Computed values

| crystal | space group | case | experiment | theory | remark | result |
|---|---|---|---|---|---|---|
| tetragonal magnesium boron nitride | P4/mmm | +1.5% uniaxial strain along [001] | unstrained Mg3BN3 (P63/mmc): volume = 12.46 Å³/atom (diffraction) | HSE | - | atomic volume 11 Å^3/atom |
| tetragonal SnZnLi2S4 | P-42c | - | - | GGA-PBEsol | - | conduction-band effective mass 0.32 mₑ |
| Sb2S3 | P21/m | - | Sb2S3 (Pnma): volume = 24.37 Å³/atom (diffraction) | rev-vdW-DF2 | - | atomic volume 25 Å^3/atom |
| tetragonal C5H12O4 | I-4 | at 6 GPa | - | HSE06+D3 | - | calculated band gap 7.0 eV |
| RbFeO6I | P312 | - | - | HSE | - | largest atomic spin magnetic moment 1.977 μ_B |
| tetragonal Bi2AuAgSr2 | P-4m2 | -1% uniaxial strain along [100] | - | HSE | - | atomic volume 30 Å^3/atom |
| trigonal ZnCo3Mn2 | P-3m1 | - | - | r²SCAN | - | unit-cell parameter a 4.061 Å; length of lattice vector c 9.950 Å; D_calc 8.228 g cm⁻³; mean nearest-neighbour distance 2.472 Å |
| monoclinic CrRbS2 | C2/c | - | - | HSE | doubtful: it relaxed to a cell whose proportions differ from the given one's by over 8% | atomic volume 30 Å^3/atom |
| tetragonal HfCrF6 | I4/mmm | at 6 GPa | - | CAM-B3LYP | - | largest atomic spin magnetic moment 3.728 μ_B |
| orthorhombic Cr5Re | Cmmm | - | - | SevenNet-l3i5 (machine-learned potential) | without LO-TO splitting | highest Γ-point phonon frequency 292 cm-1 |
| hexagonal Ni2CoPdGe2 | P-6m2 | - | - | r²SCAN | - | unit-cell parameter a 4.093 Å; length of lattice vector c 5.146 Å; D_calc 9.520 g cm⁻³; mean nearest-neighbour distance 2.403 Å |
| tetragonal Cu3CoMg4 | P4/mmm | - | - | GGA-PBEsol | - | bulk modulus B_0 80 GPa |
| rhombohedral BiSbAs2 | R3m | - | - | LDA | - | N(E) within ~0.2 eV of E_F 0.189 states/eV per atom; average band velocity magnitude at E_F 5.337 10⁵ m/s |
| triclinic C12H10Br2CdN2O4 | P-1 | on the lattice of C12H10Cl2CdN2O4 | - | HSE06+D3 | - | calculated band gap 3.2 eV |
| rhombohedral SnLa2SrO6 | R-3 | - | - | GW (G₀W₀@HSE06) | - | calculated band gap 5.9 eV |
| monoclinic ordered TiSe2.5S0.5 | Pm | - | - | GFN1-xTB (tight binding) | - | N(E) within ~0.2 eV of E_F 0.366 states/eV per atom |
| tetragonal Pt5YAs | P4/mmm | - | - | GGA-PBEsol | - | bulk modulus B_0 201 GPa |
| TiPdGe | Pnma | +0.5% uniaxial strain along [001] | - | r²SCAN | doubtful: the average over energy may be far from the value at the Fermi level itself, and can even change the other way | N(E) within ~0.4 eV of E_F 0.418 states/eV per atom |
| trigonal GeP2O6F2 | P-3 | - | - | rev-vdW-DF2 | - | atomic volume 12 Å^3/atom |
| tetragonal Ni2Ru4Lu5Y | I4/mmm | - | - | r2SCAN+SOC | - | N(E) within ~0.4 eV of E_F 0.509 states/eV per atom |
| orthorhombic Al2In2B3N7 | Imm2 | - | - | r²SCAN | - | atomic volume 9 Å^3/atom |
| orthorhombic FeRe5 | Cmmm | - | - | GGA-PBEsol | doubtful: two programs disagree under PBEsol | magnetic moment 0.1 μB per atom |
| tetragonal PdCo2GeSi2 | P4/mmm | at 12 GPa | - | optB86b-vdW | - | N(E) within ~0.2 eV of E_F 0.667 states/eV per atom; spin polarization near the Fermi level -35.80 %; largest atomic spin magnetic moment 0.434 μ_B |
| BaSiH6 | Fm-3m | - | - | MGGAC | - | direction-averaged hole mass m_h (harmonic mean) 0.849 mₑ |